Simulation summary

crystal, space group, case, method, result, experiment
cubic Co3Si7, #229, -, r²SCAN, theoretical minimum direct band gap 0.36 eV, -
tetragonal Zn4MgO5, #119, -, HSE06, theoretical minimum direct band gap 2.79 eV; mass density 5.10 g/cm3; formation energy with respect to competing phases 31 meV/atom, "Zn0.8Mg0.2O (alloy, Fm-3m): smallest direct gap 4.73 eV (film, abstract says band gap)"
triclinic LiSc8N4H7F20, #1, -, "derived from HSE06, and from the study of self-trapping (r2SCAN, with the carrier's self-interaction removed), with any spin-orbit correction", theoretical Eg (incl. any SOC shift) − STH level depth 1.87 eV, -
rhombohedral BiPbKTeO6, #146, -, HSE06, theoretical minimum direct band gap 4.28 eV; theoretical band gap including spin-orbit coupling 3.69 eV, -
triclinic InCuS2, #1, -, PBE0, theoretical E_gap 1.64 eV, "InCuS2 (chalcopyrite, I-42d): band gap 1.54 eV (298 K)"
GeSiO4, C2/c, compare: mixture, RPBE, V0 (RPBE) 13.12 Å³ per atom; RPBE enthalpy of formation ΔHf at 0 K -1.993 eV atom⁻¹, -
hexagonal AlZr2N, #194, compare: mixture, BEEF-vdW against the same mixture, E(compound) − E(competing-phase mixture) in BEEF-vdW 37 meV/atom, -
orthorhombic WAuSbO6, #20, -, r2SCAN+U, rigidity modulus 39 GPa; elastic modulus 107 GPa, -